Pb2CuWS6 (space group I4/m) | PET-MAD-S 1.6 (machine-learned potential) (remark: without LO-TO splitting) | highest phonon wavenumber at q = 0 (without LO–TO splitting): 418 1/cm
SnSrTi2O6 (space group P4mm) | PBE+U | me*: 1.03 mₑ
Ni3Al (space group Pmmn) | PBEsol | volume per atom: 10.9 Å³/atom
VCo2NiSi2 (space group Pmc21) | revPBE | density of states within about 0.4 eV of the Fermi energy: 0.902 states/eV per atom | near-EF spin polarization: 17.23 % | maximum local spin moment: 0.881 μB
lead(II) titanate (PbTiO3) (space group Amm2), using the BaTiO3 cell parameters | PBEsol | hole eff. mass (directional harmonic avg.): 0.494 mₑ
CdHgZnSe3 (space group P3m1) | r2SCAN | bulk modulus: 54 GPa
Fe5Ni3 (space group Cmmm), -2.4% biaxial strain in the (100) plane | LDA | unit-cell edge length a: 4.885 Å | length of lattice vector b: 13.63 Å | lattice parameter c: 2.346 Å | density ρ: 9.681 g cm⁻³ | mean distance to the closest neighbouring atom: 2.346 Å | d_min(Fe–first shell): 2.346 Å
SnPbO2 (space group Cm) | HSE06@PBE | theoretical bandgap: 2.08 eV
ordered Ta0.25Nb0.75N (space group P-6m2) | SCAN (remark: doubtful: it includes the strain energy of another functional's geometry) | heat of formation: -1.35 eV per atom
Cd4HgZnS6 (space group Cm), under an applied pressure of 2 GPa | PBE | theoretical bandgap: 0.86 eV
ordered NiGe0.625Si0.375 (space group Pm), strained +4.5% in shear between [100] and [010] | PBEsol | density of states within about 0.4 eV of the Fermi energy: 0.315 states/eV per atom
ordered Si0.5Ge0.5O2 (space group P21), -3% isotropic strain within the (001) plane | PBE | volume per atom: 15.4 Å³/atom
B3 zinc monoxide, +1% isotropic strain within the (111) plane | PBE | min. optical phonon freq. at Γ (imag. as negative): 352.0 1/cm
ordered Ba0.5Ca0.5ZrO3 (space group Amm2) | PBEsol | volume per atom: 14.3 Å³/atom
BiSbS3, 2D form | rSCAN (remark: doubtful) | IP: 6.38 eV
Sn3PtS8 (space group R-3m) | PET-MAD-S 1.6 (machine-learned potential) | c44: 27.59 GPa | VRH Poisson's ratio: 0.243 | polycrystalline longitudinal sound velocity: 4.207 km/s | aggregate shear-wave velocity VS: 2.452 km/s | θD from the mean sound velocity: 284.8 K
ordered PbZr0.5Ti0.5O3 (space group R3m), -0.8% isotropic strain within the (0001) plane | PBEsol | unit-cell edge length a: 5.661 Å | lattice parameter c: 14.26 Å | density ρ: 8.174 g cm⁻³ | mean distance to the closest neighbouring atom: 2.055 Å | d_min(O–first shell): 1.889 Å | longest O–neighbour distance in the first coordination sphere: 2.050 Å
TlAlPAs (space group Pmm2) | r2SCAN | volume per atom: 24.9 Å³/atom
ordered GaSe0.5S0.5 (space group P3m1), -1.5% isotropic strain within the (0001) plane | PBE+D3(BJ) | volume per atom: 22.7 Å³/atom
TaZn3 (space group Pm-3m) | PET-OMAD-S (machine-learned potential) | bulk modulus: 127 GPa
boron nitride (BN) (space group Fmm2) | PBEsol | theoretical bandgap: 3.34 eV; vs measured: BN (hexagonal, P63/mmc): band gap 5.9 eV
In2Te5 (space group I4/m) | HSE06 | theoretical bandgap: 1.43 eV
CdNiO2 (space group R-3m), -1.2% isotropic strain within the (0001) plane | PBE | volume per atom: 11.2 Å³/atom
Pb3SeTe2 (space group P-3m1), under an applied pressure of 3 GPa | PBE | volume per atom: 31.4 Å³/atom
ZrMo2N3 (space group P6322), +2.4% isotropic strain within the (11-20) plane | LDA | volume per atom: 10.6 Å³/atom
Nb2TaCo3 (space group Cm) | PET-OMat-S (machine-learned potential) | bulk modulus: 186 GPa
Ba3SrNb2O9 (space group P-3m1), +1.5% isotropic strain within the (0001) plane | PBE | me*: 0.87 mₑ
LaYAl2O6 (space group R32), -0.5% uniaxial strain along [0001] | PBE | volume per atom: 10.8 Å³/atom
chalcopyrite-type LiPN2, -1.5% isotropic strain within the (001) plane | PBE | volume per atom: 9.4 Å³/atom; vs measured: unstrained LiPN2 (I-42d): volume 9.31 Å³/atom (diffraction)
MgHg2ZnSe4 (space group I-42m) | PBEsol | volume per atom: 26.5 Å³/atom
Ti2NbN3 (space group P-3m1), -0.5% isotropic strain within the (0001) plane | PBE | ε⊥ (normal to the (0001) plane): 0.431 %
ordered GaSe0.875S0.125 (space group P3m1), under an applied pressure of 1 GPa | PBE+D3(BJ) | volumetric strain: -2.994 %